r²SCAN+D3(BJ) run on lithium peroxide in P4₂/mnm, neutral O-site vacancy, 32-atom supercell finished: calculated widest gap near the Fermi level = 3.863 eV, calculated gap between filled and empty levels = 3.863 eV; vs measured: undoped LiO (P63/mmc): optical gap = 3.0 eV (powder, 295 K, UV/Vis diffuse reflectance)
r²SCAN+D3(BJ) run on VSb₃Se₈ in R-3m, nanosheet, 1-layer finished: calculated band gap = 0.00 eV
r²SCAN+SOC run on BaCa3Al8 in Cm, neutral Al vacancy (site 1 of 6), 36-atom cell finished: density of states within about 0.4 eV of the Fermi level = 0.468 states/eV per atom
SOGGA run on Ti₅Al₂C₃ MAX phase, Sb replacing Ti (site 3 of 3), on 1 of 20 sublattice sites finished: density of states within about 0.4 eV of the Fermi level = 0.368 states/eV per atom
LDA+U run on Fe₅O₈ in C2/m, (100) surface, 4.8 Å thick film finished: net moment = 1.69 μB/atom
DFT-PBEsol run on diyttrium carbide, (10-11) thin film, t ≈ 9 Å, outermost Y atoms replaced with Lu finished: work function = 2.90 eV
DFT-PBEsol run on RbInP in C2/m, (010) surface, 6.2 Å thick film finished: surface energy = 0.51 J/m2
HISS run on alpha-cristobalite SiO2 in P41212, (101) surface, 8.2 Å film finished: calculated band gap = 8.38 eV; vs measured: bulk SiO2 (phase not stated): band gap = 9.1 eV (298 K)
DFT-PBEsol run on BaInTaO₅ in C2/c finished: energy of formation = -2.56 eV/atom
DFT-PBEsol run on CaZnGa3 in I-4m2 finished: volume = 18.7 Å³/atom
DFT-HSE06 run on Pb3Sn2Se2Te3 in C2/m, (100) surface, 12.8 Å film finished: calculated band gap = 0.62 eV
r²SCAN+SOC run on Ta₃Sn in P4/mmm, neutral Sn antisite on the Ta site (site 2 of 2), 32-atom supercell finished: density of states within about 0.4 eV of the Fermi level = 0.575 states/eV per atom